Simulation summary

Al4SiO8 (C2/m); DFT (r2SCAN); density 3.55 g/cm³; energy above competing phases 61 meV/atom; cohesive energy 6.40 eV/atom [observed: Al4SiO8 (mullite, Pbam): density = 3.096 g/cm³ (single crystal, 298 K)]
Ti2Ni3Si (P63/mmc); DFT (r2SCAN); density 6.71 g/cm³; energy above competing phases 19 meV/atom; cohesive energy 5.30 eV/atom; states at Fermi level 0.86 per eV per atom
ZnInAsTe (R3m); derived from AMSET without the carriers' screening of phonons (r2SCAN's bands fitted to HSE06's, with spin-orbit coupling), and from the phonons' Boltzmann equation (r2SCAN+rVV10); peak figure of merit with holes at 600 K for the lattice scaled from 300 K 0.191
Hf-Ti-Bi compound HfTi4Bi4 (I4/m); DFT (r2SCAN); formation energy -0.25 eV/atom
lanthanum beryllium oxide La2Be2O5 (C2/c); DFT (r2SCAN); lattice thermal conductivity along a at 300 K by the Boltzmann equation in r2SCAN 2.87 W/(m K); lattice thermal conductivity along b at 300 K by the Boltzmann equation in r2SCAN 2.47 W/(m K); lattice thermal conductivity along c at 300 K by the Boltzmann equation in r2SCAN 2.79 W/(m K); free path beyond which half of the heat is carried at 300 K by the Boltzmann equation in r2SCAN 2.7 nm; mean lattice thermal conductivity with one isotope of each element at 300 K by the Boltzmann equation in r2SCAN 2.71 W/(m K); share of the heat-carrying phonons' scattering that is by four-phonon collisions at 300 K by the Boltzmann equation in r2SCAN 22.2 % [observed: thermal conductivity = 5 W/(m K) (laser rod material)]
In5Bi3 (I4/mcm); DFT (r2SCAN); volume 28.9 Å³/atom
Mn-Fe-Ga compound Mn4FeGa5 (P4/mmm); DFT (r2SCAN); volume 13.8 Å³/atom
Li-Mg compound LiMg6 (R-3); DFT (r2SCAN); magnetic moment 0.00 μB/atom
lithium fluoride Li4F3 (R-3m); r2SCAN+rVV10; formation energy -2.69 eV/atom
CsIOF4 (Pnma); r2SCAN+rVV10; shear modulus 7 GPa; Young's modulus 20 GPa
magnesium boride MgB4 (Pnma), temperature: 300; DFT (PBEsol); lattice thermal conductivity along c at 300 K by the Boltzmann equation in PBEsol 13.08 W/(m K)
In5SnSb3Te (P1); r2SCAN+rVV10; calculated least direct gap 0.08 eV
Pd4Al (I4/m); DFT (r2SCAN); volume 14.6 Å³/atom
zirconium telluride Zr5Te4 (I4/m); DFT (r2SCAN); volume 25.4 Å³/atom [observed: volume = 24.74 Å³/atom (293 K, diffraction)]
Y-Cu-Pb compound Y5CuPb3 (P6_3/mcm); DFT (r2SCAN); resistivity times mean free path 31.9 10⁻¹⁶ Ω m²; resistivity times mean free path, along the best axis 17.5 10⁻¹⁶ Ω m²; resistivity times mean free path, along the worst axis 54.1 10⁻¹⁶ Ω m²; spin polarisation of the current, negative for the minority spin 0.00 %
BiSb3Te3 (R-3m); r2SCAN+rVV10; volume 32.9 Å³/atom